DFT results

compound	symmetry	system	measured	method	result
trigonal InAl2P2As	#156	Ge_P (next to 4 Al), 1 in 8	-	DFT-PBEsol	lattice constant a 4.001 angstrom; cell parameter along the c axis 9.974 angstrom; mean dopant–neighbour distance over the 4 closest atoms 2.441 angstrom; relative change in mean atomic volume 0.981 %
NiPt	-	slab cut parallel to the (110) plane, about 12 Å thick ({100} on the underlying cubic axes)	-	DFT-PBE	lattice constant a 3.633 angstrom; b 3.840 angstrom; ⟨dNN⟩ 2.609 angstrom; z_max − z_min of the atomic positions 9.556 angstrom
Pb2SnS2Se	P3m1	under +1% of biaxial strain in the (0001) plane	-	DFT-PBE	lattice constant a 4.303 angstrom; cell parameter along the c axis 10.34 angstrom
trigonal CdHgTe2	#156	Al_Hg, 1 in 9	-	DFT-PBEsol	lattice constant a 4.613 angstrom; cell parameter along the c axis 7.462 angstrom; mean dopant–neighbour distance over the 4 closest atoms 2.655 angstrom; relative change in mean atomic volume -0.353 %
monoclinic GeSiN2O	#8	-	-	DFT-PBE	lattice constant a 5.688 angstrom; b 9.200 angstrom; cell parameter along the c axis 5.047 angstrom; theoretical density 3.640 g/cc; ⟨dNN⟩ 1.730 angstrom; β (conventional cell) 90.52 °
monoclinic LiAsSe2	#12	-	-	DFT-PBEsol	lattice constant a 7.695 angstrom; b 7.679 angstrom; cell parameter along the c axis 5.568 angstrom; theoretical density 4.848 g/cc; ⟨dNN⟩ 2.493 angstrom; β (conventional cell) 93.23 °
spinel MgRh2O4	#227	-	a = 8.5 Å (spinel, polycrystal)	DFT-PBE	lattice constant a 8.622 angstrom
rutile germanium(IV) oxide	-	-	a = 4.396 Å (298 K, X-ray powder diffraction)	DFT-PBEsol	lattice constant a 4.435 angstrom; cell parameter along the c axis 2.893 angstrom
rhombohedral TiVC2	#166	-	-	DFT-PBE	lattice constant a 2.995 angstrom; cell parameter along the c axis 14.72 angstrom; theoretical density 5.349 g/cc; ⟨dNN⟩ 2.108 angstrom; shortest interatomic distance d_min 2.095 angstrom
orthorhombic GeSi3O8	#65	Al_Ge, 1 in 4	-	DFT-PBE	lattice constant a 6.031 angstrom; b 6.104 angstrom; cell parameter along the c axis 5.489 angstrom; mean dopant–neighbour distance over the 6 closest atoms 1.887 angstrom; relative change in mean atomic volume -0.355 %
rocksalt yttrium monoantimonide	-	-	a = 6.165 Å (NaCl type)	DFT-PBEsol	lattice constant a 6.120 angstrom
tetragonal Ti2WAl9	#123	-	-	DFT-PBEsol	lattice constant a 3.965 angstrom; cell parameter along the c axis 11.67 angstrom
Cd5ZnSSe5	Pm	-	-	DFT-PBE	lattice constant a 7.448 angstrom; b 4.281 angstrom; cell parameter along the c axis 10.55 angstrom; β (conventional cell) 90.02 °
tetragonal LiFeP	#129	-	a = 3.696 Å (single crystal)	DFT-PBEsol	lattice constant a 3.648 angstrom; cell parameter along the c axis 5.824 angstrom; theoretical density 4.016 g/cc; ⟨dNN⟩ 2.327 angstrom; shortest interatomic distance d_min 2.189 angstrom
monoclinic Ge2Si	#12	-	-	DFT-r2SCAN	lattice constant a 20.51 angstrom; b 3.954 angstrom; cell parameter along the c axis 6.836 angstrom; β (conventional cell) 109.4 °
wurtz-stannite Li2CdSnS4	-	Cl_S (site 2 of 3), 1 in 16	-	DFT-PBE	lattice constant a 8.046 angstrom; b 7.151 angstrom; cell parameter along the c axis 6.598 angstrom; mean dopant–neighbour distance over the 4 closest atoms 2.622 angstrom; relative change in mean atomic volume 1.446 %